Simulation summary

| formula | space group | case | measured | method | result |
|---|---|---|---|---|---|
| cristobalite-type BPO₄ | - | - | volume = 10.38 Å³/atom (diffraction) | HSEsol | cell volume per atom 10.5 Å³/atom |
| Fe2BP3O12 | P63/m | on the r2SCAN+U structure | - | PBEsol-1/2 | calculated minimum direct band gap 2.40 eV |
| ilmenite TiCoO₃ | - | - | a = 5.066, c = 13.918 Å (ilmenite type, 298 K, X-ray diffraction) | B3LYP | lattice constant a 5.096 Å; lattice parameter c 14.060 Å |
| NbAlCa₂O₆ | P2₁/c, no. 14 | - | - | B3LYP | formation energy from the elements -3.30 eV/atom |